CaF$_6$Hf [Cmcm]
functional: DFT (r2SCAN)
ρ$_{calc}$: 3.25 g/cm^3
cohesive energy (E$_{coh}$): 5.81 eV per atom

BaFeO$_4$Si [Cc]
functional: r²SCAN+U
calculated smallest valence-to-conduction band separation at the same k-point: 2.49 eV

Br$_2$Eu$_2$O [Ibam]
functional: DFT (PBE)
formation energy per atom: -2.36 eV per atom

LiYCdTe3 [R3m]
functional: r²SCAN+rVV10
ρ$_{calc}$: 5.35 g/cm^3
cohesive energy (E$_{coh}$): 3.63 eV per atom

Li2GeF6 [P42/mnm]
functional: hybrid DFT (HSE06)
total magnetic moment per atom: 0.00 Bohr magnetons per atom

AlF$_6$Rb$_2$Tl [F$\bar{4}$3m]
functional: DD-r²SCANH with spin-orbit coupling
calculated bandgap: 8.94 eV

SrPd4Si4 [P42/nmc]
functional: DFT (r2SCAN)
formation energy per atom: -0.62 eV per atom

B$_3$Re$_7$ [P6$_3$mc]
functional: DFT (PBEsol)
formation energy per atom: -0.24 eV per atom

Cr$_2$Mn$_3$Ni$_9$P$_7$ [P$\bar{6}$]
functional: DFT (r2SCAN)
remark: the magnetic order is undecided
maximum magnetic moment on an individual atom: 3.40 μ_B
volume magnetization μ$_{0M}$: 0.51 T
absolute DOS spin polarization at E$_F$: 33 %

Al$_2$FeO$_4$ [I4$_1$/amd], element: Fe
functional: r²SCAN+U+V
mean r2SCAN linear-response U: 6.67 eV
mean linear-response V (metal–ligand, r2SCAN): 1.15 eV

Cd$_4$LiMgTb [I$\bar{4}$m2]
functional: DFT (r2SCAN)
ρ$_{calc}$: 7.09 g/cm^3
energy relative to competing phases: 20 meV per atom
DOS(E$_F$): 0.33 per eV per atom

KSiBO4 [P31c]
functional: DFT (PBEsol)
formation energy per atom: -2.58 eV per atom

C$_8$CsP [Pnma]
functional: r²SCAN+rVV10
modulus of rigidity (G): 23 GPa
Young's modulus: 60 GPa

GeN$_2$Zn [P$\bar{4}$m2]
functional: DFT (r2SCAN)
formation energy per atom: -0.29 eV per atom

KPt2Zn [R-3m]
functional: r²SCAN+rVV10
ρ$_{calc}$: 8.26 g/cm^3
cohesive energy (E$_{coh}$): 3.94 eV per atom
DOS(E$_F$): 0.631 per eV per atom

Ti2C [P-3m1]
functional: DFT (r2SCAN)
ρ$_{calc}$: 4.49 g/cm^3
energy relative to competing phases: 48 meV per atom
cohesive energy (E$_{coh}$): 6.36 eV per atom
DOS(E$_F$): 0.58 per eV per atom

Cs$_2$LiS$_4$V [Fddd]
functional: DFT (r2SCAN)
volume per atom: 30.8 Å³/atom
experimental value: volume 29.98 Å³/atom (diffraction)

Cr$_3$KS$_5$ [C2/m]
functional: DFT (r2SCAN)
volume per atom: 19.5 Å³/atom

CrF$_4$ [Imm2]
functional: r²SCAN+U
remark: the magnetic order is undecided
maximum magnetic moment on an individual atom: 1.59 μ_B
volume magnetization μ$_{0M}$: 0.00 T
energy by which FM order is favored over the best competing order: -4 meV per magnetic atom

B$_2$C$_3$U$_3$ [Cmmm]
functional: DFT (r2SCAN)
total magnetic moment per atom: 0.00 Bohr magnetons per atom

RbLaS2 [R-3m]
functional: r²SCAN+rVV10
ρ$_{calc}$: 3.95 g/cm^3
energy relative to competing phases: -144 meV per atom
cohesive energy (E$_{coh}$): 4.99 eV per atom

BaO$_4$Sc$_2$ [Cmcm]
functional: DFT (PBE)
formation energy per atom: -3.21 eV per atom

KMnCl4 [P-1]
functional: r²SCAN+U+rVV10
calculated bandgap: 1.09 eV

YTh2FeSb6 [C2]
functional: DFT (r2SCAN)
total magnetic moment per atom: 0.00 Bohr magnetons per atom